Calculated properties

BePbS₂ (space group C2/m) by r2SCANh => calculated band-gap energy 0.95 eV
La₄Mg₃Ga (space group R3̄m), at 1 GPa by DFT-PBEsol (remark: without LO-TO splitting) => highest optical phonon frequency at Γ 216 cm⁻¹
Zr₂N (space group I4₁/amd) by MS2 (remark: doubtful: it includes the strain energy of another functional's geometry) => heat of formation -1.34 eV per atom
ordered ZnS₀.₄Se₀.₄Te₀.₂ (space group I4̄m2) by DFT-r2SCAN => electron effective mass 0.14 m_e
6H-SiC, +1% biaxial strain in the (10-10) plane, other dimensions held by Tersoff (force field) => energy relative to the unstrained structure 3.677 meV/atom, ⟨σ∥⟩ (tension positive) 5.718 GPa
InGaS2 (space group Cm) by PBEsol on HSE06 bands+SOC => orientation-averaged electron mobility at 300 K 166.2 cm²/(V s)
Y₂O₂Te (space group I4/mmm), +1.6% uniaxial strain along [100] by SCAN0 => calculated min. direct gap 3.896 eV
BaSrPtZn (space group R3m) by DFT-r2SCAN => DOS within ~0.2 eV of EF 0.597 states/eV per atom, Drude plasma energy ħω_p averaged over directions 2.681 eV, in-plane Drude plasma frequency 2.667 eV, ωp ∥ c 2.708 eV, product of resistivity and electron mean free path, averaged over directions 32.11 10⁻¹⁶ Ω m², ab-plane ρ × λ 32.25 10⁻¹⁶ Ω m²
Zr₄CSb₂P (space group P3̄m1) by PET-OMat-S (machine-learned potential) => GH 68.04 GPa, VRH Young's modulus 172.9 GPa, C11 185.7 GPa, C12 82.20 GPa, C13 95.48 GPa, C33 221.2 GPa
ordered Sn₀.₅Ge₀.₂₅Si₀.₂₅ (space group Pmm2), at 2 GPa by DFT-r2SCAN => calculated band-gap energy 0.00 eV
NbW₅Ta₂ (space group I4/mmm), on the lattice of NbW5Mo2 by DFT-PBEsol => intrinsic resistivity at 300 K 3.4 μΩ cm
Mn₂AlGe (space group I4mm), +2% uniaxial strain along [110], other dimensions held by SevenNet-l3i5 (machine-learned potential) => energy relative to the unstrained structure 3.884 meV/atom, uniaxial normal stress (compression negative) 4.295 GPa
YCrF₆ (space group R3̄), -4.5% biaxial strain in the (0001) plane, other dimensions held by WC => total magnetic moment per atom 0.38 μB/atom
wurtzite InP (space group P6₃mc), +1.5% shear strain between [11-20] and [0001] by DD-PBE0 => calculated band-gap energy 1.23 eV [expt.: InP (P63mc): band gap = 1.42 eV (nanostructure, 300 K, photoluminescence)]
NaSe (space group P1̄) by DFT-PBEsol => volume per atom 27.1 Å³/atom
KTlH₂Br₄ (space group I422) by DFT-r2SCAN => calculated band-gap energy 4.11 eV